DFT results

formula, symmetry, system, functional, volume [Å³/atom], observed
ZrSe2, P21/m, -, r²SCAN, 23.6, -
Ag₃Pt, "Pm3̄m, cubic", uniaxial strain ε = +2% along [001], rSCAN, 16.7, -
ordered Mg₀.₄Zn₀.₆O, "Imm2, orthorhombic", -, rev-vdW-DF2, 12.1, -
ZnCdSe2, Cmmm, -, PBEsol, 26.5, -
half-Heusler BiPtEr, -, "(001) biaxial strain, ε = +1%", PBEsol, 24.8, -
Hg₂Mg₂Se₃Te, "R3m, rhombohedral", "(112̄0) biaxial strain, ε = -2%", r2SCANh, 28.7, -
Mo₈W, "I4/mmm, tetragonal", "(100) biaxial strain, ε = +2.4%", PET-MAD-S 1.6 (machine-learned potential), 16.3, -
Zn₃AgLa₂, "P6̄m2, hexagonal", -, PBEsol, 22.0, -
GaYP₂, "P4̄m2, tetragonal", -, r²SCAN, 25.6, -
ordered NaBr₀.₅I₀.₅, "R3̄m, rhombohedral", -, HSE06, 30.4, -
cubic SrCl₂, -, "(001) biaxial strain, ε = -1.5%", PBEsol, 27.0, unstrained SrCl2 (Fm-3m): volume 28.23 Å³/atom (diffraction)
AlGaSSe₂, "Cc, monoclinic", -, OFR2, 23.4, -